Q: What does TM give for rock-salt InTe ((111) in-plane biaxial strain of +1.2%)?
A: The volume is 29 Å³/atom.
Experiment gives unstrained InTe (Fm-3m) a volume of 29.22 Å³/atom (diffraction).

Task: estimate the r2SCAN+D3(BJ) result for Nb3V2Zr in Imm2, no. 44 (remark: doubtful: it includes the strain energy of another functional's geometry).
Answer: formation energy 0.1 eV/atom

Task: estimate the r2SCAN+SOC result for BaCaMg in P4/nmm.
Answer: volume 42 Å³/atom

Q: What does DFT (r2SCAN) give for MgHgS2 in R-3m (+0.5% biaxial strain in the (0001) plane)?
A: The lowest optical phonon at the zone centre (negative if imaginary) is 83.83 cm⁻¹, the mean electronic relative permittivity is 5.321, the long-wavelength refractive index (mean over directions) is 2.307 and the birefringence (extraordinary less ordinary index) is 0.812.

Q: What does DFT (PBEsol) give for TiSiC2 in P63mc?
A: The elastic constant C13 is 129.4 GPa, the elastic constant C33 is 244.0 GPa, the elastic constant C44 is 54.29 GPa, the Poisson's ratio (Hill average) is 0.320, the longitudinal speed of sound in a polycrystal is 8.954 km/s and the transverse speed of sound in a polycrystal is 4.605 km/s.

Task: estimate the hybrid DFT (HSE06) result for SnSi4C in Imm2, no. 44 (P = 4 GPa).
Answer: density of states within about 0.2 eV of the Fermi level 0.058 states/eV per atom

Task: estimate the SevenNet-l3i5 (machine-learned potential) result for Y5SbAs4 in Immm.
Answer: bulk modulus 72 GPa

Task: estimate the DFT (PBEsol) result for SnSrRb2S4 in I-42m, no. 121 (lattice parameters set to K2SrSnS4 values).
Answer: calculated smallest direct gap 2.319 eV

Task: estimate the DFT (r2SCAN) result for Co4Si in I4/m, no. 87 (uniaxial strain ε = -1% along [001]).
Answer: density of states within about 0.2 eV of the Fermi level 0.730 states/eV per atom, spin polarisation near the Fermi level -53.38 %, largest spin moment on one atom 1.669 μB, energy relative to the unstrained cell 0.568 meV/atom and uniaxial stress, positive in tension -1.485 GPa

Q: What does DFT (PBEsol) give for W6SiAs in Pm-3, no. 200?
A: The Poisson's ratio (Hill average) is 0.321, the longitudinal speed of sound in a polycrystal is 5.106 km/s, the transverse speed of sound in a polycrystal is 2.619 km/s and the elastic Debye temperature is 354.5 K.

Task: estimate the HISS result for TaTi2S5Se in P3m1, no. 156 (P = 1.5 GPa).
Answer: calculated band gap 0.0 eV

Q: What does HSEsol+SOC give for CaGeF6 in R-3?
A: The bulk modulus is 10 GPa.